First-principles data

(10-10)-oriented Li1 Mg1 P1 surface (P-62m), 5.7 Å slab by PBE -> ionization potential 3.94 eV
(11-20)-oriented Cd1 Mg1 O4 Zn2 surface (P3m1), 6.6 Å slab by PBEsol -> ionization potential 5.70 eV
(11-20)-oriented Al2 As1 P1 surface (R3m), 6.0 Å slab by PBE+D3(BJ) -> ionization potential 5.54 eV
(001)-oriented NaCl-type CaTe surface, 12.6 Å slab by PBEsol -> ionization potential 4.70 eV
(010)-oriented Ge2 N2 O1 surface (Cmc21), 5.8 Å slab by PBE -> ionization potential 6.35 eV
Mo1 S2 Se2 W1 (Cm), sheet, 2-layer stack by PBE+D3(BJ) (remark: doubtful) -> ionization potential 5.09 eV
Ga1 In2 Se3, sheet by HSE06@PBE -> ionization potential 6.35 eV
orthorhombic TlI, sheet, 1L nanosheet by HSE06@PBE -> ionization potential 5.69 eV [measured: TlI (Cmcm): ionisation energy = 5.6 eV (photoelectric emission)]
Se1 Te1 W1 (Pnma), sheet, 1L nanosheet by PBE+D3(BJ) -> ionization potential 4.76 eV
(010)-oriented Ge4 S1 Sn1 Te4 surface (Cm), 4.2 Å slab by WC -> ionization potential 4.79 eV
(001)-oriented orthorhombic Bi2Se3 surface (Pnma), 17.1 Å slab by PBE -> ionization potential 5.30 eV
(010)-oriented monoclinic ZrO2 surface (P21/c), 7.9 Å slab by PBE -> ionization potential 3.72 eV
(0001)-oriented α-quartz SiO2 surface (P3221), 9.1 Å slab by HSE06@PBE -> ionization potential 9.76 eV [measured: SiO2 (amorphous): ionisation energy = 9.4 eV]
rhombohedral CrBr3, sheet, 2-layer stack by LDA -> ionization potential 6.37 eV
MnVO4 (Pmn21), (100) surface, 4.3 Å film by WC -> ionization potential 5.94 eV
(001)-oriented rock salt KCl surface, 9.4 Å slab by HSE06 -> ionization potential 7.20 eV [measured: KCl (Fm-3m): ionisation energy = 8.6 eV (slow-electron absorption)]
(11-20)-oriented As1 K1 Mg1 surface (P63mc), 4.5 Å slab by revTPSS -> ionization potential 2.97 eV
α-Ga2O3 (R-3c), (0001) surface, 6.7 Å film by PBE+D3 -> ionization potential 7.28 eV
(100)-oriented Ag2 Na1 S4 Sb1 surface (I-42m), 15.2 Å slab by LDA -> ionization potential 5.61 eV
(11-20)-oriented Ge1 Mg1 N2 surface (P3m1), 12.8 Å slab by PBEsol -> ionization potential 4.71 eV
Se1 Zn1 (P4/nmm), sheet, 1L nanosheet by HSE06@PBE -> ionization potential 6.56 eV [measured: Se1 Zn1 (F-43m): ionisation energy = 6.7 eV (approximate)]
(11-20)-oriented wurtzite AlSb surface, 10.9 Å slab by r2SCAN -> ionization potential 5.23 eV [measured: AlSb (phase not stated): ionisation energy = 5.22 eV (photothreshold)]
B4N3P (P3m1), (11-20) surface, 4.0 Å film by LDA -> ionization potential 5.20 eV
(111)-oriented vacancy-ordered double perovskite Cs2SnCl6 surface, 12.4 Å slab by PBE -> ionization potential 6.85 eV
(10-10)-oriented w-AlN surface, 10.8 Å slab by PBE -> ionization potential 5.62 eV [measured: AlN (P63mc): ionisation energy = 9.5 eV (air-exposed epitaxial film, unchanged after sputter and anneal, synchrotron ARUPS)]
Bi1 Sb1 Te3 (R3m), sheet, 3-layer stack by PBE+D3(BJ) (remark: doubtful) -> ionization potential 4.67 eV
Mo1 Se4 W1 (Pmmn), sheet, 1L nanosheet by PBE0@PBE -> ionization potential 5.72 eV
(110)-oriented Ga1 In1 P2 surface (Pmn21), 7.1 Å slab by PBEsol -> ionization potential 4.45 eV
(0001)-oriented Bi1 Rb3 surface (P63/mmc), 17.4 Å slab by WC -> ionization potential 1.41 eV
(100)-oriented Hf1 Se4 Zr1 surface (I-4m2), 10.5 Å slab by PBEsol -> ionization potential 5.78 eV
LiAlO2 (P41212), (001) surface, 6.3 Å film by PBEsol -> ionization potential 6.39 eV
(110)-oriented 3C-SiC surface (F-43m), H-passivated thin film, t = 4.6 Å by LDA -> ionization potential 5.40 eV